{"formula": "triclinic copper tungstate", "sg": "P1̄", "xc": "B3LYP", "mean atomic volume [Å^3/atom]": 11.9, "observed": "volume = 11.02 Å³/atom (diffraction)"}
{"formula": "orthorhombic Au₃Y", "sg": "Pmmn", "xc": "HSE06 hybrid DFT", "mean atomic volume [Å^3/atom]": 19.8}
{"formula": "xenotime YPO4", "sg": "I41/amd", "xc": "r2SCAN0", "mean atomic volume [Å^3/atom]": 11.8, "observed": "volume = 11.94 Å³/atom (diffraction)"}
{"formula": "almandine (Al₂Fe₃O₁₂Si₃)", "xc": "r2SCAN+rVV10", "mean atomic volume [Å^3/atom]": 9.5, "observed": "volume = 9.54 Å³/atom (100 K, diffraction)"}
{"formula": "cubic Ir₂La", "sg": "Fd3̄m", "xc": "r2SCAN+rVV10", "mean atomic volume [Å^3/atom]": 18.8, "observed": "volume = 18.92 Å³/atom (diffraction)"}
{"formula": "hcp ruthenium", "xc": "OFR2", "mean atomic volume [Å^3/atom]": 13.4, "observed": "volume = 13.55 Å³/atom (diffraction)"}
{"formula": "D03 trimanganese silicide", "xc": "rVV10", "mean atomic volume [Å^3/atom]": 11.2, "observed": "volume = 11.67 Å³/atom (diffraction)"}
{"formula": "tetragonal Ge₂Na₂Se₆Zn", "sg": "I4/mcm", "xc": "vdW-DF-cx", "mean atomic volume [Å^3/atom]": 25.4, "observed": "volume = 25.62 Å³/atom (293 K, diffraction)"}
{"formula": "L21 GaNi₂V", "xc": "LAK", "mean atomic volume [Å^3/atom]": 12.3, "observed": "volume = 12.23 Å³/atom (diffraction)"}
{"formula": "orthorhombic Cs₂CuNbSe₄", "sg": "Fddd", "xc": "r2SCAN+D4", "mean atomic volume [Å^3/atom]": 33.7, "observed": "volume = 33.39 Å³/atom (293 K, diffraction)"}
{"formula": "orthorhombic BaO₈SeV₂", "sg": "Pnma", "xc": "AM05", "mean atomic volume [Å^3/atom]": 14.4, "observed": "volume = 14.02 Å³/atom (296 K, diffraction)"}
{"formula": "cubic strontium hexaboride", "sg": "Pm3̄m", "xc": "vdW-DF-cx", "mean atomic volume [Å^3/atom]": 10.5}
{"formula": "B2 ruthenium aluminide", "xc": "B3LYP", "mean atomic volume [Å^3/atom]": 13.5, "observed": "volume = 13.39 Å³/atom (diffraction)"}
{"formula": "monoclinic tantalum tetrachloride", "sg": "C2/m", "xc": "SCAN", "mean atomic volume [Å^3/atom]": 25.4, "observed": "volume = 24.57 Å³/atom (diffraction)"}
{"formula": "hexagonal Lu₅Sn₃", "sg": "P6₃/mcm", "xc": "revPBE+D3", "mean atomic volume [Å^3/atom]": 25.4}
{"formula": "zircon-type bismuth vanadate", "xc": "BLYP", "mean atomic volume [Å^3/atom]": 15.2, "observed": "volume = 14.63 Å³/atom (diffraction)"}